DFT results

Task: estimate the HSE06 hybrid DFT result for NbCu2Al (P4/mmm).
Answer: enthalpy of formation -0.12 eV atom⁻¹

Q: What does MS-PBEl give for Mg3 S2 Se1 Te1 Zn1 (C2, no. 5) (remark: doubtful: it includes the strain energy of another functional's geometry)?
A: The enthalpy of formation is -1.11 eV atom⁻¹.

Q: What does DFT (PBEsol) give for Mg2 Se1 Te3 Zn2 (P3m1, no. 156)?
A: The enthalpy of formation is -0.68 eV atom⁻¹.

Task: estimate the rSCAN result for Bi1 K2 Mg2 Sb1 (I-4m2, no. 119) (remark: doubtful: it includes the strain energy of another functional's geometry).
Answer: enthalpy of formation -0.66 eV atom⁻¹

Q: What does DFT-LDA give for Al2 Mg1 Si1 Zn1 (I4mm, no. 107) (remark: doubtful: it includes the strain energy of another functional's geometry)?
A: The enthalpy of formation is 0.01 eV atom⁻¹.

Task: estimate the HSE06 hybrid DFT result for Mg2SnGeP4 (I-4).
Answer: enthalpy of formation -0.37 eV atom⁻¹

When CoGa3 (P42/mnm) is measured, the formation enthalpy is -118 kJ/mol (give or take 0.023, by high-temperature direct synthesis calorimetry).
Q: What does SOGGA give for CoGa3 intermetallic (P42/mnm, no. 136)?
A: The enthalpy of formation is -0.33 eV atom⁻¹.

Task: estimate the rVV10 result for Cl1 Co1 Te1 (C2/m, no. 12).
Answer: enthalpy of formation -0.46 eV atom⁻¹

Q: What does RPA@r²SCAN give for NbNi2Al intermetallic (P4/mmm, no. 123)?
A: The enthalpy of formation is -0.41 eV atom⁻¹.

Task: estimate the r2SCAN meta-GGA result for ordered Na0.8K0.2I (R-3m, no. 166).
Answer: enthalpy of formation -1.64 eV atom⁻¹

Q: What does HSE06 hybrid DFT give for As2 Sb2 Se3 Te3 (Pm, no. 6) (remark: doubtful: it includes the strain energy of another functional's geometry)?
A: The enthalpy of formation is 0.08 eV atom⁻¹.

Q: What does r2SCAN meta-GGA give for BaSP2O8 (C2/m)?
A: The enthalpy of formation is -2.06 eV atom⁻¹.